Simulation summary

Pd5Ag4 in I4/mmm
functional: LAK
electronic DOS in a window of about ±0.4 eV centered on the Fermi energy: 0.526 states/eV per atom

In4Pd4BiSb3 in P-43m
functional: AM05
electronic DOS in a window of about ±0.4 eV centered on the Fermi energy: 0.409 states/eV per atom

MoSSe in Pnma, no. 62
functional: r2SCAN
electronic DOS in a window of about ±0.4 eV centered on the Fermi energy: 0.397 states/eV per atom

Ta4WRu in P4/mmm
functional: r2SCAN+SOC
electronic DOS in a window of about ±0.4 eV centered on the Fermi energy: 0.529 states/eV per atom

NiCo<sub>2</sub>Fe<sub>6</sub>Si<sub>3</sub> in Imm2, no. 44
functional: PBEsol
electronic DOS in a window of about ±0.4 eV centered on the Fermi energy: 0.659 states/eV per atom
spin polarisation near the Fermi level: -16.84 %
shear modulus (VRH average): 97.55 GPa
E<sub>VRH</sub>: 256.6 GPa
largest normal-mode wavenumber at the simulation cell's Brillouin-zone center: 353.3 cm⁻¹
maximum local spin moment: 2.608 μ_B

delafossite PdRhO<sub>2</sub>
functional: PBEsol
electronic DOS in a window of about ±0.4 eV centered on the Fermi energy: 0.291 states/eV per atom

LaPt3Al2 in P6/mmm
functional: OFR2
electronic DOS in a window of about ±0.4 eV centered on the Fermi energy: 0.423 states/eV per atom

MgTaPt2 in P4/mmm
functional: HSE06
electronic DOS in a window of about ±0.4 eV centered on the Fermi energy: 0.299 states/eV per atom

WHfV<sub>2</sub>S<sub>8</sub> in Pmm2, no. 25
functional: LDA
electronic DOS in a window of about ±0.4 eV centered on the Fermi energy: 0.535 states/eV per atom
spin polarisation near the Fermi level: 9.36 %
maximum local spin moment: 0.726 μ_B

Mn3GaC in Pm-3m
functional: HSE06
electronic DOS in a window of about ±0.4 eV centered on the Fermi energy: 0.176 states/eV per atom
spin polarisation near the Fermi level: 31.34 %
maximum local spin moment: 3.866 μ_B
experiment: ordered moment 1.54 μB (powder, for Mn, 150 K, neutron diffraction)

Ag2PdSn in P4/mmm
functional: LDA
electronic DOS in a window of about ±0.4 eV centered on the Fermi energy: 0.380 states/eV per atom

Mg<sub>2</sub>Hg<sub>2</sub>Sr<sub>3</sub>P<sub>4</sub> in P-3m1, no. 164
functional: PBEsol
electronic DOS in a window of about ±0.4 eV centered on the Fermi energy: 0.334 states/eV per atom
shear modulus (VRH average): 32.20 GPa
E<sub>VRH</sub>: 80.49 GPa
C<sub>11</sub>: 110.3 GPa
C<sub>12</sub>: 37.34 GPa
C<sub>13</sub>: 30.10 GPa

Pt<sub>2</sub>SnS<sub>2</sub>Te<sub>3</sub>Se in Cm, no. 8
functional: HSE06+D3(BJ)
remark: doubtful: it relaxed to a cell whose proportions differ from the given one's by over 8%
electronic DOS in a window of about ±0.4 eV centered on the Fermi energy: 0.163 states/eV per atom
excess enthalpy over a mechanical mixture of C2/m SnPt<sub>2</sub>S<sub>2</sub>Se<sub>4</sub> and C2/m SnPt<sub>2</sub>S<sub>2</sub>Te<sub>4</sub>: 27.13 meV per atom

IrBaGe<sub>3</sub> in Fmm2, no. 42
functional: PBEsol
electronic DOS in a window of about ±0.4 eV centered on the Fermi energy: 0.396 states/eV per atom

Sn<sub>8</sub>Ca<sub>3</sub>Ba in R32, no. 155
functional: rev-vdW-DF2
electronic DOS in a window of about ±0.4 eV centered on the Fermi energy: 0.315 states/eV per atom

TaNbS2 in P-31m
functional: r2SCAN
electronic DOS in a window of about ±0.4 eV centered on the Fermi energy: 0.576 states/eV per atom
largest normal-mode wavenumber at the simulation cell's Brillouin-zone center: 376.5 cm⁻¹
excess enthalpy over a mechanical mixture of P63/mmc NbS and P63/mmc TaS: -2.818 meV per atom

Cr<sub>3</sub>V<sub>2</sub> in I4/mmm, no. 139
functional: LDA
electronic DOS in a window of about ±0.4 eV centered on the Fermi energy: 0.771 states/eV per atom

chromium(III) nitride (CrN) in P6<sub>3</sub>mc, no. 186
functional: PBEsol
electronic DOS in a window of about ±0.4 eV centered on the Fermi energy: 0.629 states/eV per atom

Cu<sub>2</sub>GeSeTe<sub>2</sub> in Cmc2<sub>1</sub>, no. 36
functional: r2SCAN
electronic DOS in a window of about ±0.4 eV centered on the Fermi energy: 0.232 states/eV per atom

rock-salt indium(II) telluride
functional: WC
electronic DOS in a window of about ±0.4 eV centered on the Fermi energy: 0.426 states/eV per atom

NiMn in Pmma, no. 51, in the unit cell of MnPt
functional: AM05
electronic DOS in a window of about ±0.4 eV centered on the Fermi energy: 0.858 states/eV per atom
maximum local spin moment: 3.842 μ_B

Rh<sub>10</sub>ScZr in C2/m, no. 12
functional: r2SCAN
electronic DOS in a window of about ±0.4 eV centered on the Fermi energy: 1.075 states/eV per atom

Sn7S2SeTe4 in R3m, on the lattice of Ge7S2SeTe4
functional: PBEsol
electronic DOS in a window of about ±0.4 eV centered on the Fermi energy: 0.189 states/eV per atom

InPt<sub>5</sub> in C2/m, no. 12
functional: PBEsol
electronic DOS in a window of about ±0.4 eV centered on the Fermi energy: 0.898 states/eV per atom